YInTeSe(11-20) [R3m] (8.4 Å thick film) was studied in DFT-PBEsol, where its calculated smallest direct gap equals 1.173 eV.
A sheet of BaZrPCl was studied in DFT-PBEsol (remark: doubtful), where its electron affinity equals 3.40 eV.
marcasite-type FeSe2 [Pnnm] was studied in DFT-PBEsol, where its volume equals 15.9 Å³ per atom. Experimentally, it has a volume of 16.61 Å³/atom (diffraction).
Within DFT-PBEsol, WSiC2(11-20) [P3m1] (4.6 Å thick film) is found to have a work function of 4.49 eV.
The (001) surface of FeCo4 [Immm] (18.9 Å film) was studied in MEAM (force field), where its surface energy equals 2.06 J/m².
Within DFT-PBEsol, a sheet of SnSTe (remark: doubtful) is found to have a density of states within about 0.4 eV of the Fermi level of 0.368 states/eV per atom.
A P atom occupying a N lattice site (P_N) (site 3 of 4) in Hf8N5 [P-4m2] (on 1 of 10 sublattice sites) was studied in PET-MAD-S 1.6 (machine-learned potential), where its substitution energy equals 2.97 eV.
In [Im-3m] was studied in DFT-PBE (remark: doubtful), where its density of states within about 0.4 eV of the Fermi level equals 0.555 states/eV per atom.
Within DFT-PBEsol, AgIr [P4/mmm] (remark: doubtful) is found to have a magnetic moment of 0.29 μB per atom.
Sr2ZrTiO6(100) [I4/m] (8.5 Å thick film) was studied in PET-OMat-S (machine-learned potential), where its surface energy equals 0.95 J/m².
Ti2NbCN2 [P3m1] was studied in DFT-PBEsol, where its density of states within about 0.4 eV of the Fermi level equals 0.384 states/eV per atom.
A Sb atom occupying a Sn lattice site (Sb_Sn) in SnSi3 [P-4m2] (on 1 of 8 sublattice sites) was studied in DFT-PBEsol, where its substitution energy equals 0.54 eV.
ScAlN2(11-20) [P3m1] (8.3 Å thick film) was studied in DFT-PBE, where its electron affinity equals 2.17 eV.
Within DFT-PBE, B2AsSb(11-20) [R3m] (3.6 Å thick film) is found to have a mean distance to the nearest neighbour of 2.046 Å, a distance between the film's outermost nuclei of 2.397 Å and a shortest distance between two atoms of 1.976 Å.
Within PET-OMat-S (machine-learned potential), IrCoNiCu(110) [Pmm2] (6.4 Å thick film) is found to have a surface energy of 1.92 J/m².
I substituting for S in AlPS4 [I222] (6.25% I) was studied in optB88-vdW (remark: doubtful), where its net spin moment of the cell equals 0.333 μB and its largest spin moment on one atom equals 0.107 μB.